First-principles data

## BaS (I4/mmm), under +1% of biaxial strain in the (001) plane
DFT (PBEsol) results
a: 4.544 Å
cell length c: 6.329 Å

## CdPbSTe (No. 160)
DFT (PBE) results
a: 4.271 Å
cell length c: 21.02 Å
ρ$_{calc}$: 7.190 g/cm^3
mean nearest-neighbor separation: 2.933 Å
minimum distance between any two atoms: 2.803 Å

## As$_3$I$_3$Te$_2$W$_4$ (No. 6)
PBE+D3(BJ) results
a: 6.026 Å
unit-cell parameter b: 3.440 Å
cell length c: 13.27 Å
ρ$_{calc}$: 9.641 g/cm^3
mean nearest-neighbor separation: 2.633 Å
lattice angle β of the conventional cell: 91.67 degrees

## As$_2$K$_2$S$_6$Sn (No. 147), $\mathrm{Mg_{As}}$ defect, 1 of 6 replaced
DFT (PBEsol) results
a: 6.494 Å
cell length c: 7.440 Å
mean dopant-site bond length (CN = 3): 2.517 Å
lattice volume change on a per-atom basis: -2.334 %

## BaNiS$_2$ (No. 129), $\mathrm{Al_{Ni}}$ defect, doped with 25% aluminum
DFT (PBE) results
a: 4.478 Å
cell length c: 9.014 Å
mean dopant-site bond length (CN = 5): 2.364 Å
lattice volume change on a per-atom basis: 3.611 %

## C$_2$Si$_3$ (No. 166), $\mathrm{N_{C}}$ defect (site 2 of 2), 1 of 16 replaced
DFT (PBE) results
a: 3.154 Å
cell length c: 41.22 Å
mean dopant-site bond length (CN = 4): 1.952 Å
lattice volume change on a per-atom basis: -0.675 %

## HfW3O8 (C2/m)
DFT (PBEsol) results
a: 9.896 Å
unit-cell parameter b: 5.582 Å
cell length c: 4.953 Å
ρ$_{calc}$: 10.41 g/cm^3
mean nearest-neighbor separation: 1.985 Å
lattice angle β of the conventional cell: 90.57 degrees

## Re2C (P63/mmc)
DFT (PBE) results
a: 2.862 Å
cell length c: 9.899 Å
ρ$_{calc}$: 18.19 g/cm^3
mean nearest-neighbor separation: 2.168 Å
minimum distance between any two atoms: 2.168 Å
experiment: a = 2.842, c = 9.858 Å (powder XRD)

## GeO$_4$Sn (No. 47)
r2SCAN meta-GGA results
a: 3.050 Å
unit-cell parameter b: 6.499 Å
cell length c: 6.545 Å
ρ$_{calc}$: 6.536 g/cm^3
mean nearest-neighbor separation: 1.947 Å
average distance from Ge to its 6 nearest neighbors: 1.953 Å

## magnesium aluminate spinel (No. 227)
DFT-LDA results
a: 8.023 Å
ρ$_{calc}$: 3.659 g/cm^3
mean nearest-neighbor separation: 1.907 Å
average distance from Mg to its 4 nearest neighbors: 1.924 Å
experiment: a = 8.08 Å (spinel, 299 K, X-ray diffraction), density = 3.55 g/cm³ (spinel, specific gravity of mineral)

## Hg$_3$In (No. 59)
DFT (PBE) results
a: 5.629 Å
unit-cell parameter b: 6.626 Å
cell length c: 5.839 Å
ρ$_{calc}$: 10.93 g/cm^3
mean nearest-neighbor separation: 3.310 Å
minimum distance between any two atoms: 3.307 Å

## CHf$_2$N$_3$Zr$_2$ (No. 164)
DFT (PBEsol) results
a: 3.166 Å
cell length c: 10.88 Å
ρ$_{calc}$: 10.44 g/cm^3
mean nearest-neighbor separation: 2.267 Å
minimum distance between any two atoms: 2.260 Å

## HfSe2 (P-3m1), Br substituting for Se, under -0.75% of biaxial strain in the (0001) plane, 12.5% Br
PBE+D3(BJ) results
a: 3.687 Å
cell length c: 6.160 Å
mean dopant-site bond length (CN = 3): 2.771 Å
lattice volume change on a per-atom basis: 1.036 %

## Sb4S3Te3 (C2/m)
DFT (PBE) results
a: 20.97 Å
unit-cell parameter b: 4.134 Å
cell length c: 7.154 Å
ρ$_{calc}$: 5.194 g/cm^3
mean nearest-neighbor separation: 2.817 Å
lattice angle β of the conventional cell: 95.19 degrees

## AsGa$_3$P$_2$ (No. 44)
DFT (PBEsol) results
a: 3.898 Å
unit-cell parameter b: 11.69 Å
cell length c: 5.510 Å
ρ$_{calc}$: 4.577 g/cm^3
mean nearest-neighbor separation: 2.369 Å
minimum distance between any two atoms: 2.356 Å

## c-boron phosphide, $\mathrm{S_{P}}$ defect, 1 of 27 replaced
DFT (PBEsol) results
a: 4.518 Å
mean dopant-site bond length (CN = 4): 1.975 Å
lattice volume change on a per-atom basis: -0.146 %

## cesium aluminate (No. 227)
DFT-LDA results
a: 8.046 Å
experiment: a = 8.098 Å (diffraction)

## CuPt-ordered AsIn$_2$P (No. 160), $\mathrm{Ge_{In}}$ defect (next to 1 As and 3 P), 1 of 14 replaced
DFT (PBEsol) results
a: 4.220 Å
cell length c: 20.73 Å
mean dopant-site bond length (CN = 4): 2.451 Å
lattice volume change on a per-atom basis: -0.633 %

## AlAs$_2$Ga$_3$P$_2$ (No. 25)
DFT (PBE) results
a: 3.978 Å
unit-cell parameter b: 3.979 Å
cell length c: 11.23 Å

## cubic double perovskite BYNO
r2SCAN meta-GGA results
a: 8.459 Å
ρ$_{calc}$: 6.063 g/cm^3
mean nearest-neighbor separation: 2.219 Å
minimum distance between any two atoms: 1.995 Å
experiment: a = 8.436 Å, density = 6.11 g/cm³

## AuPd (No. 166), $\mathrm{Pt_{Au}}$ defect, 1 of 16 replaced
DFT-LDA results
a: 2.796 Å
cell length c: 13.60 Å
mean dopant-site bond length (CN = 12): 2.776 Å
lattice volume change on a per-atom basis: -0.336 %

## Ti3InN4 (Pm-3m)
DFT (PBEsol) results
a: 4.333 Å

## rutile-type zirconia, $\mathrm{N_{O}}$ defect, 1 of 16 replaced
DFT (PBEsol) results
a: 4.870 Å
cell length c: 3.249 Å
mean dopant-site bond length (CN = 3): 2.151 Å
lattice volume change on a per-atom basis: 0.853 %

## carbon (No. 227), $\mathrm{Al_{C}}$ defect, 1 of 54 replaced
DFT (PBE) results
a: 3.614 Å
mean dopant-site bond length (CN = 4): 1.790 Å
lattice volume change on a per-atom basis: 3.409 %